DFT results

HfZrS4 [C2/m], sheet, 1 layer by HSE06@PBE -> calculated electronic band gap 2.04 eV
In2GaTe3 (indium gallium telluride) [Immm], (100) slab, 8.7 Å thin film by LDA -> calculated electronic band gap 0.00 eV
GaN (gallium nitride), (10-10) slab, 5.5 Å thin film by HSE06@PBE -> calculated electronic band gap 3.12 eV [expt.: bulk GaN (2H, P63mc): band gap 3.4 eV]
ordered Sc0.5Ga0.5N [P3m1] by r²SCAN -> calculated electronic band gap 2.63 eV
MgO [Fm-3m] by SCAN -> calculated electronic band gap 5.38 eV [expt.: band gap 7.83 eV (rock salt)]
GaAl2As3 (gallium aluminum arsenide) [I-4m2], (100) slab, 10.1 Å thin film by r²SCAN+D3(BJ) -> calculated electronic band gap 1.06 eV
SnGeSi [Cm], (010) surface, 6.3 Å film, hydrogen-capped by HSEsol -> calculated electronic band gap 2.07 eV
Ge2ZrTiO8 [P2] by HSE06 -> calculated electronic band gap 4.17 eV
ordered SrSe0.5S0.5(110) [P4/mmm], 15.5 Å thin film by GGA-PBE -> calculated electronic band gap 2.40 eV
CdZnP2S6 [C2] by r²SCAN+rVV10 -> calculated electronic band gap 2.49 eV
ε-InSe [P-6m2] by HSE06@PBE -> calculated electronic band gap 0.89 eV [expt.: band gap 1.31 eV (4 K, near-band-edge photoluminescence peak)]
Ni, (001) film, about 9 Å thick, with Fe for the outermost Ni by GGA-PBE -> calculated electronic band gap 0.00 eV
fluorite-type CoSi2(110), 5.6 Å thin film by rev-vdW-DF2 -> calculated electronic band gap 0.00 eV
InGaSe2 [R3m], sheet, 4 layers by GLLB-SC -> calculated electronic band gap 1.18 eV
ScAl2N3 (scandium aluminum nitride) [P-3m1] by HSE06 -> calculated electronic band gap 3.25 eV
chalcopyrite InAgTe2 by GGA-PBEsol (remark: doubtful: the gap is so narrow that the bands may be crossed or inverted) -> calculated electronic band gap 0.08 eV [expt.: band gap 1.04 eV]
Ta2CSe(010) [Imm2], 9.7 Å thin film by LDA+SOC -> calculated electronic band gap 0.00 eV
Bi2O2S(101) [I4/mmm], 11.1 Å thin film by GGA-PBE -> calculated electronic band gap 1.71 eV
ordered AlAs0.5Sb0.5 [Pmm2] by HSE06 -> calculated electronic band gap 1.30 eV
orthorhombic PtSi(100), 5.6 Å thin film by LDA -> calculated electronic band gap 0.00 eV [expt.: bulk PtSi (B31, Pnma): band gap 0 eV (a metal, no gap)]
ScAgS2 (scandium silver sulfide) [R3m] by HSE06 -> calculated electronic band gap 2.11 eV
TlAlF4 [P4/mmm] by r²SCAN -> calculated electronic band gap 4.75 eV
Co-Al compound Co2Al5 [C2/m], (100) slab, 8.4 Å thin film by GGA-PBE -> calculated electronic band gap 0.00 eV
Al2GaAsSb2(11-20) [P3m1], 4.3 Å thin film by HSE06@PBE -> calculated electronic band gap 2.10 eV